| Formula | Symmetry | Case | Method | Result | experiment |
|---|---|---|---|---|---|
| cubic In1 Ni1 Sc1 Zn1 | #216 | - | r2SCAN | density ρ 7.274 g cm⁻³; mean distance to the closest neighbouring atom 2.761 Å; unit-cell parameter a 6.376 Å; ⟨d⟩ from the Zn site to its 8 NNs 2.761 Å | - |
| cubic Nb1 O1 | #221 | +3% biaxial strain parallel to (110) | SevenNet-0 (machine-learned potential) | strain energy per atom 16.82 meV atom⁻¹; average in-plane stress (tensile positive) 6.933 GPa | - |
| orthorhombic In1 O4 V1 | #63 | - | HSE06+BSE | binding energy of the lowest Q = 0 exciton 1.076 eV; energy of the first bright exciton 3.705 eV; n at 589 nm including e–h interaction 2.097 | - |
| post-perovskite MgGeO₃ | - | - | r2SCAN | theoretical bandgap energy 3.67 eV | MgGeO3 (Pbca): optical gap 5.68 eV (polycrystal, 295 K, diffuse reflectance) |